{"compound": "monoclinic Rb₄HClBr₂", "space_group": "P2/m, No. 10", "method": "PET-OMAD-S (machine-learned potential)", "compression modulus [GPa]": 13}
{"compound": "CsZnCoH6", "space_group": "P312", "method": "DFT-r2SCAN", "reciprocal of the direction-averaged inverse hole effective mass [m_e]": 2.213, "Hill-averaged shear modulus GH [GPa]": 17.72, "Young's modulus E in the Hill approximation [GPa]": 46.15, "c11 [GPa]": 83.20, "c12 [GPa]": 31.70}
{"compound": "monoclinic Si₂Ge₃C", "space_group": "Cm, No. 8", "method": "DFT-r2SCAN", "average distance from the Si site to the atoms in its nearest-neighbour shell [Å]": 2.010}
{"compound": "Co3PtAl2", "space_group": "Cm", "method": "TM", "remark": "doubtful: it includes the strain energy of another functional's geometry", "formation enthalpy [eV atom⁻¹]": -0.31}
{"compound": "tetragonal Ti₅MnRh₄", "space_group": "P4/mmm, No. 123", "method": "DFT-PBEsol", "volume [Å3/atom]": 14.1}
{"compound": "tetragonal YTaN₂O", "space_group": "P4mm, No. 99", "system": "in the unit cell of LaTaN₂O", "method": "DFT-r2SCAN", "calculated electronic band gap [eV]": 1.14, "lab value": "unstrained YTaN2O (alloy, Pnma): band gap = 2.1 eV (diffuse reflectance)"}
{"compound": "MoZn", "space_group": "I4/mmm", "system": "+1% biaxial strain in the (100) plane", "method": "PET-OMAD-S (machine-learned potential)", "strain energy Es [meV atom⁻¹]": 2.707, "average in-plane stress (σxx + σyy)/2 (tensile > 0) [GPa]": 2.915}
{"compound": "Pb2Se3", "space_group": "R-3c", "system": "-1% biaxial strain in the (0001) plane", "method": "r2SCAN+rVV10", "DOS within ~0.2 eV of EF [states/eV per atom]": 0.802, "strain energy Es [meV atom⁻¹]": 0.894, "average in-plane stress (σxx + σyy)/2 (tensile > 0) [GPa]": -0.448}
{"compound": "tetragonal HoSe", "space_group": "I4/mmm, No. 139", "system": "uniaxial [100] strain of +3%, laterally clamped", "method": "DFT (LDA)", "calculated electronic band gap [eV]": 0.00}
{"compound": "monoclinic V₂MoO₈", "space_group": "C2/m, No. 12", "system": "at p = 6 GPa", "method": "DFT (LDA)", "DOS within ~0.4 eV of EF [states/eV per atom]": 0.164}
{"compound": "hexagonal AgCuIn₂", "space_group": "P6̄m2, No. 187", "system": "in the unit cell of PdCuIn₂", "method": "DFT-r2SCAN", "DOS within ~0.2 eV of EF [states/eV per atom]": 0.286, "mean Fermi velocity ⟨vF⟩ [10⁵ m/s]": 10.55}
{"compound": "cubic Cr₃Si", "space_group": "Fm3̄m, No. 225", "method": "DFT-PBEsol", "c12 [GPa]": 197.9, "c44 [GPa]": 138.7, "largest atomic spin magnetic moment [Bohr magnetons]": 0.543, "ν_VRH": 0.323, "isotropic aggregate VP [km/s]": 7.236, "polycrystalline transverse sound velocity [km/s]": 3.700, "lab value": "Cr3Si (Pm-3n): Poisson's ratio = 0.286"}
{"compound": "monoclinic ZnTlGaSe₂Te₂", "space_group": "C2, No. 5", "method": "DFT-r2SCAN", "polycrystalline transverse sound velocity [km/s]": 1.759, "elastic-constant Debye temperature TD [K]": 187.7}
{"compound": "monoclinic Y₂Ag₂HfZrS₈", "space_group": "C2/m, No. 12", "method": "MACE-MPA-0 (machine-learned potential)", "remark": "without LO-TO splitting", "ω_max(Γ) [cm^-1]": 327}
{"compound": "rhombohedral CS₁₄", "space_group": "R3̄m, No. 166", "system": "+3% biaxial (0001) strain at constant perpendicular cell length", "method": "M06-2X", "calculated electronic band gap [eV]": 5.98}
{"compound": "tetragonal Ti₃Co₄Al", "space_group": "P4/mmm, No. 123", "method": "MACE-MPA-0 (machine-learned potential)", "compression modulus [GPa]": 171}